compound, space group, system, method, remark, result, measured
trigonal Ti2S2SeTe, P3m1, -, r2SCAN+rVV10, -, cell volume per atom 21.8 Å3/atom, -
tetragonal ScBi2O4Br, P4/mmm, -, PBEsol, -, C13 35.92 GPa; C33 88.71 GPa; C44 26.86 GPa; Poisson's ratio (Hill) 0.273; longitudinal acoustic velocity (polycrystalline average) 4.172 km/s; aggregate shear-wave velocity VS 2.330 km/s, -
monoclinic magnesium tantalum niobium nitride Mg4TaNbN6, C2, -, HSE06, -, calculated lowest direct band-gap energy E_dir 3.250 eV, -
cubic CaCdCu4 intermetallic, F-43m, -, PET-MAD-S 1.6 (machine-learned potential), -, arithmetic mean of the Voigt and Reuss shear moduli 34.97 GPa; Young's modulus (Voigt–Reuss–Hill average) 91.62 GPa; C11 117.0 GPa; C12 62.01 GPa; C44 41.07 GPa; Poisson's ratio (Hill) 0.310, -
monoclinic ordered Zn0.5Cd0.5Se, Cm, P = 1 GPa, AK13, -, calculated band gap 2.29 eV, "Zn0.5Cd0.5Se (alloy, F-43m) at ambient pressure: band gap 2.1 eV (experimental value quoted from Adachi's 2009 compilation)"
tetragonal Mg3AuAg2 intermetallic, P4/mmm, -, EAM (force field), -, cell volume per atom 19.5 Å3/atom, -
orthorhombic strontium oxide SrO2, Cmcm, -, PBEsol, -, mass density 3.865 g/cm³; nearest-neighbor distance averaged over all atoms 1.825 angstrom; length of lattice vector a 5.143 angstrom; lattice constant b 8.203 angstrom; c lattice constant 4.873 angstrom; average Sr-site bond length (8 nearest neighbors) 2.532 angstrom, "SrO2 (tetragonal, I4/mmm): density 4.7 g/cm³"
trigonal Sr2SeH2, P-3m1, -, WC, -, hole conductivity effective mass (directional harmonic mean) 0.535 m₀, -
monoclinic rubidium lithium cadmium oxide RbLiCd3O4, Cm, +1% axial strain in the [010] direction, MACE-MPA-0 (machine-learned potential), -, cell volume per atom 16.5 Å3/atom, -
tetragonal potassium lithium zinc selenide KLiZnSe2, I-4m2, -, SOGGA, -, cell volume per atom 22.3 Å3/atom, -
tetragonal Zr2AgAl intermetallic, P4/mmm, "ε = +1.5% along [110], all other strain components zero", MS-B86bl, "doubtful: the average over energy may be far from the value at the Fermi level itself, and can even change the other way", N(E) within ~0.2 eV of EF 0.813 states/eV per atom, -
cubic IrRhZnAl intermetallic, F-43m, -1.6% biaxial strain parallel to (110), HSE06, without LO-TO splitting, ω_max(Γ) 342 cm-1, -